DFT results

| Crystal | Symmetry | Case | Theory | Remark | Result | observed |
|---|---|---|---|---|---|---|
| Sc2Fe2Ge3 | Cmcm | - | PET-OMat-S (machine-learned potential) | - | volume 16.4 Å³/atom | - |
| RhC6N6H3 | P-31m | +2.4% biaxial strain parallel to (0001) | rVV10 | doubtful: it relaxed to a cell whose proportions differ from the given one's by over 8% | hole mass (harmonic mean over directions) 3.028 m_e; energy relative to the unstrained cell 0.681 meV/atom; mean in-plane stress, positive in tension 0.319 GPa | - |
| Mg4Pd3Au | R-3m | - | PET-MAD-S 1.6 (machine-learned potential) | - | elastic constant C44 23.60 GPa; Poisson's ratio (Hill average) 0.372; longitudinal speed of sound in a polycrystal 3.948 km/s; transverse speed of sound in a polycrystal 1.781 km/s; elastic Debye temperature 236.7 K | - |
| C7H3IN4 | P21 | under 4.5 GPa | LDA | doubtful | mean electron mass 2.88 m_e | - |
| KCO2H | Cmcm | -2% biaxial strain parallel to (100) | HSE06+BSE | - | binding energy of the lowest direct exciton 3.717 eV; energy of the lowest bright exciton 5.278 eV | - |
| RuIrCu3Al5 | Cm | - | r²SCAN | - | lattice constant a 11.70 Å; lattice constant b 4.076 Å; lattice constant c 7.063 Å; density 7.286 g/cm³; mean distance to the nearest neighbour 2.483 Å; β of the conventional cell 123.1 ° | - |
| KCuC2N2 | R-3m | - | PBEsol | - | elastic constant C44 0.22 GPa | - |
| RbPbP | P63mc | - | LDA | doubtful: it includes the strain energy of another functional's geometry | energy of formation -0.29 eV/atom | - |
| layered LiNbO2 | - | - | HSE06 | - | lattice constant a 2.889 Å; lattice constant c 10.41 Å; density 5.817 g/cm³; mean distance to the nearest neighbour 2.113 Å; shortest distance from Nb to its first shell of neighbours 2.121 Å; longest distance from Nb to its first shell of neighbours 2.121 Å | a = 2.921, c = 10.459 Å (diffraction) |
| PtCu3 | Pmm2 | -2% uniaxial deformation along [010] | PBEsol | - | longest distance from Cu to its first shell of neighbours 2.773 Å; mean transverse strain 0.594 % | - |
| Si20H46N2O2Zn2 | P-1 | - | rVV10 | without LO-TO splitting | top optical phonon 2207 cm-1 | - |
| C6H16I2N2Pd | C2/c | under 2 GPa | r²SCAN | - | calculated band gap 1.90 eV | - |
| UPTe | P4/nmm | - | WC | - | density of states within about 0.2 eV of the Fermi level 2.425 states/eV per atom; spin polarisation near the Fermi level 78.90 %; largest spin moment on one atom 1.550 μB | UPTe (I4/mmm): ordered moment 1.44 μB (for U, 4.2 K, neutron powder diffraction) |
| HfZrRuNi | P4mm | - | SevenNet-l3i5 (machine-learned potential) | - | volume 17.2 Å³/atom | - |
| Nb3V5Pd | Imm2 | - | PBEsol | - | volume 14.7 Å³/atom | - |
| NbWMo | C2/m | under 8 GPa | r²SCAN | - | calculated band gap 0.00 eV | - |
| Mo2Ga3Si | Fdd2 | - | PBEsol | - | energy of formation -0.09 eV/atom | - |
| Ca10N4SeS3 | P1 | - | r²SCAN | - | elastic Debye temperature 417.7 K | - |
| FeCoPd4Ni5 | Cm | +3% biaxial strain parallel to (001) | PBEsol | - | density of states within about 0.4 eV of the Fermi level 1.171 states/eV per atom; spin polarisation near the Fermi level -59.13 %; largest spin moment on one atom 2.971 μB; energy relative to the unstrained cell 19.94 meV/atom; mean in-plane stress, positive in tension 8.303 GPa | - |
| Nb5W4 | I4/mmm | - | r²SCAN | - | lattice constant a 9.731 Å; lattice constant c 3.225 Å; density 13.05 g/cm³; mean distance to the nearest neighbour 2.773 Å; shortest distance from Nb to its first shell of neighbours 2.776 Å; longest distance from Nb to its first shell of neighbours 3.342 Å | - |
| Pb2HfZrF12 | C222 | - | HSE06 | - | calculated smallest direct gap 6.545 eV | - |
| orthorhombic FeS2 | - | - | r²SCAN | - | lowest optical phonon at the zone centre (negative if imaginary) 211.7 cm⁻¹ | - |
| Ru4CoNi3 | Imm2 | under 20 GPa | r²SCAN | - | density of states within about 0.2 eV of the Fermi level 0.939 states/eV per atom; spin polarisation near the Fermi level 3.68 %; largest spin moment on one atom 1.577 μB | - |
| PtNi3S6 | R3 | - | r²SCAN | - | lattice constant a 5.869 Å; lattice constant c 15.58 Å; density 6.040 g/cm³; mean distance to the nearest neighbour 2.298 Å | - |